1. Sn2SSeTe2 in P3m1: DFT-PBEsol (remark: doubtful: it includes the strain energy of another functional's geometry) ΔE$_f$ -0.15 eV/atom
2. SrH$_2$ in No. 225: PET-OMat-S+D3(BJ) (machine-learned potential) ΔE$_f$ -0.60 eV/atom [experimental value: SrH2 (Pnma): formation enthalpy -177 kJ/mol]
3. Zr$_3$Nb$_3$Hg$_2$ in No. 155, superlattice period 1 + 1: DFT-PBEsol ΔE$_f$ -0.09 eV/atom
4. Y$_2$PtAuZn$_2$ in No. 99, superlattice period 2 + 2: DFT-PBEsol ΔE$_f$ -0.65 eV/atom
5. PdAuSn$_4$Bi$_4$ in No. 17, superlattice period 2 + 2: SCAN (remark: doubtful: it includes the strain energy of another functional's geometry) ΔE$_f$ -0.03 eV/atom
6. Co$_2$Ni$_2$SiGe$_3$ in No. 6, superlattice period 1 + 1: DFT (LDA) (remark: doubtful: it includes the strain energy of another functional's geometry) ΔE$_f$ -0.42 eV/atom
7. Li$_4$Hf$_2$TaV in No. 25, superlattice period 2 + 2: PET-OMAD-S (machine-learned potential) ΔE$_f$ 0.42 eV/atom
8. LaGaO$_3$ in No. 221: PBE+D3(BJ) (remark: doubtful: it includes the strain energy of another functional's geometry) ΔE$_f$ -2.66 eV/atom
9. In3AlN2Sb2 in Pmm2: PET-OMAD-S (machine-learned potential) ΔE$_f$ 0.05 eV/atom
10. BiFeO$_3$ in No. 161: DFT (r2SCAN) (remark: not the ground state; doubtful: it includes the strain energy of another functional's geometry) ΔE$_f$ -1.40 eV/atom
11. Sc$_2$AlGaN$_4$ in No. 123, superlattice period 3 + 3: DFT-PBE ΔE$_f$ -1.12 eV/atom
12. ordered In$_{0.5}$Ga$_{0.5}$Se in No. 31: DFT (r2SCAN) (remark: doubtful: it includes the strain energy of another functional's geometry) ΔE$_f$ -0.58 eV/atom
13. MnFeCo in No. 107: PET-OMat-S (machine-learned potential) ΔE$_f$ 0.03 eV/atom
14. BaPbHfSnO6 in P4/mmm, 2 + 2 superlattice: DFT (r2SCAN) ΔE$_f$ -2.67 eV/atom
15. GeSb$_2$S$_4$, atomically thin sheet: MS2 (remark: doubtful: it includes the strain energy of another functional's geometry) ΔE$_f$ -0.19 eV/atom
16. LaYH$_2$O$_4$ in No. 6, superlattice period 1 + 1: DFT (r2SCAN) ΔE$_f$ -2.85 eV/atom
17. Zr2S2SeTe in Cm: r2SCAN+D3(BJ) ΔE$_f$ -1.57 eV/atom
18. ordered Ga$_{0.75}$Al$_{0.25}$Sb in No. 38: PET-MAD-S 1.6 (machine-learned potential) ΔE$_f$ -0.24 eV/atom
19. ScBN$_2$ in No. 156: PET-OMAD-S (machine-learned potential) ΔE$_f$ -0.84 eV/atom
20. HfTiBC in No. 7, superlattice period 2 + 2: DFT-PBE (remark: doubtful: it includes the strain energy of another functional's geometry) ΔE$_f$ -0.56 eV/atom
21. CsRbAu$_2$Te$_2$ in No. 10, superlattice period 2 + 2: PET-OMat-S (machine-learned potential) (remark: doubtful: it relaxed to a cell whose proportions differ from the given one's by over 8%) ΔE$_f$ -0.72 eV/atom
22. ZrSnS$_2$Te$_2$ in No. 156: PBE+D3(BJ) ΔE$_f$ -0.75 eV/atom
23. chalcopyrite AgInSe2 in I-42d: DFT-PBEsol ΔE$_f$ -0.37 eV/atom [experimental value: formation enthalpy -241.8 kJ/mol]
24. SrLaGe$_4$ in No. 191, superlattice period 2 + 2: DFT (LDA) ΔE$_f$ -0.60 eV/atom
25. GaSb, atomically thin sheet: DFT (r2SCAN) (remark: doubtful: it includes the strain energy of another functional's geometry) ΔE$_f$ 0.23 eV/atom
26. HfSSe in P3m1: DFT (r2SCAN) (remark: doubtful: it includes the strain energy of another functional's geometry) ΔE$_f$ -1.68 eV/atom
27. ordered Mg$_{0.5}$Hg$_{0.5}$O in No. 156: SevenNet-l3i5 (machine-learned potential) ΔE$_f$ -1.33 eV/atom
28. Ag$_2$Se in No. 225: SevenNet-l3i5 (machine-learned potential) ΔE$_f$ -0.05 eV/atom [experimental value: Ag2Se (P212121): formation enthalpy -42.72 kJ/mol, or -0.1476 eV/atom (powder, 298.15 K, EMF of solid-state galvanic cells)]
29. SrPtAs in No. 194: DFT-PBEsol (remark: doubtful: it includes the strain energy of another functional's geometry) ΔE$_f$ -1.01 eV/atom
30. BaAl2Ga2 in I4/mmm, 1 + 1 superlattice: DFT-PBEsol ΔE$_f$ -0.37 eV/atom
31. Cr$_2$S$_2$Se, atomically thin sheet: PBE+D3(BJ) ΔE$_f$ -0.29 eV/atom
32. ScInB$_2$N$_4$ in No. 156, superlattice period 2 + 2: DFT-PBE (remark: doubtful: it includes the strain energy of another functional's geometry) ΔE$_f$ -0.25 eV/atom